Computed values

Compound; Space group; Case; Functional; Calculated bandgap energy [eV]; observed
triclinic K2Cu2GeS4; P1, no. 1; -; HSE06 hybrid DFT; 1.97; K2Cu2GeS4 (monoclinic): band gap 2.3 eV (single crystal)
double perovskite barium magnesium tungstate; -; -; GW (G₀W₀@r2SCAN); 4.78; -
tetragonal BaAg2F8; I422, no. 97; -; r2SCAN meta-GGA; 2.12; -
rhombohedral TlLu2Cl7; R3, no. 146; -; HSE06 hybrid DFT; 5.56; -
cubic LiBa2NpO6; Fm-3m, no. 225; -; DD-r2SCANH with spin-orbit coupling; 3.45; -
triclinic Fe4O3(PO4)2; P-1, no. 2; -; r2SCAN+rVV10; 1.45; -
tetragonal Ba2Mn3As2Te2; P-4m2, no. 115; -; r2SCAN meta-GGA; 0.75; -
AgYTe2; R3m; -; HSE06 hybrid DFT; 1.27; -
monoclinic Sc(HF2)F2; C2/m, no. 12; -; r2SCAN meta-GGA; 6.97; -
cubic TlTaCl6; F-43m, no. 216; -; HSE06 hybrid DFT; 3.73; -
orthorhombic Ti3N3IBr2; Pmmn, no. 59; spin polarisation off; r2SCAN+rVV10; 0.08; -
orthorhombic LiLuO2; Pnma, no. 62; -; HSE06 hybrid DFT; 6.14; -
tetragonal CsAuCl2; I4/mcm, no. 140; -; DD-r2SCANH with spin-orbit coupling; 5.91; -
tetragonal RbAuCl3; P42/mnm, no. 136; -; HSE06 hybrid DFT; 0.78; -
body-centered cubic molybdenum; -; -; r2SCAN meta-GGA; 0.00; band gap 0 eV (a metal, no gap)
CsYCdSe3; Cmcm; -; HSEsol; 3.07; optical gap 2.54 eV (for light along the 11.1 Å axis, at an unstated temperature, by optical absorption, on a single crystal)
hexagonal BiBO3 (bismuth orthoborate); P63mc, no. 186; -; HSE06 hybrid DFT; 4.74; -
hexagonal BiTi6S8; P-6, no. 174; -; r2SCAN meta-GGA; 0.00; -
MgPdO3; R-3; -; HSE06 hybrid DFT; 3.32; -
trigonal BaCa2Sb2; P-3m1, no. 164; -; HSE06 hybrid DFT; 1.73; -
rhombohedral Rb2K4SbP; R-3m, no. 166; -; HSE06 hybrid DFT; 1.60; -
monoclinic NaH2P3O6F6; C2/c, no. 15; -; r2SCAN+rVV10; 6.50; -
orthorhombic Rb2Ni3Se4; Fddd, no. 70; start: r²SCAN; GW (G₀W₀@r2SCAN); 1.28; -
rhombohedral SbF3 (antimony trifluoride); R3m, no. 160; -; HSE06 hybrid DFT; 6.63; SbF3 (Ama2): optical gap 4.3 eV (UV-vis-NIR absorption edge)
trigonal NaLiSiF6; P312, no. 149; -; r2SCANh; 10.04; -
orthorhombic MnAs2S4; Ibam, no. 72; -; r2SCAN+rVV10; 1.72; -
RbLi2AlF6; R-3; -; r2SCAN meta-GGA; 7.68; -
monoclinic Hg2ScBr5; C2/m, no. 12; -; HSE06 hybrid DFT; 2.94; -
monoclinic Na5NpO6; C2/m, no. 12; -; HSE06 hybrid DFT; 3.25; -
cubic CoRh2Se4; Fd-3m, no. 227; -; r2SCAN+rVV10; 0.29; -
SrCa5Sn3; P3m1; -; HSE06 hybrid DFT; 0.96; -
monoclinic Li3BN2 (lithium boron nitride); C2/m, no. 12; -; r2SCAN+rVV10; 2.95; -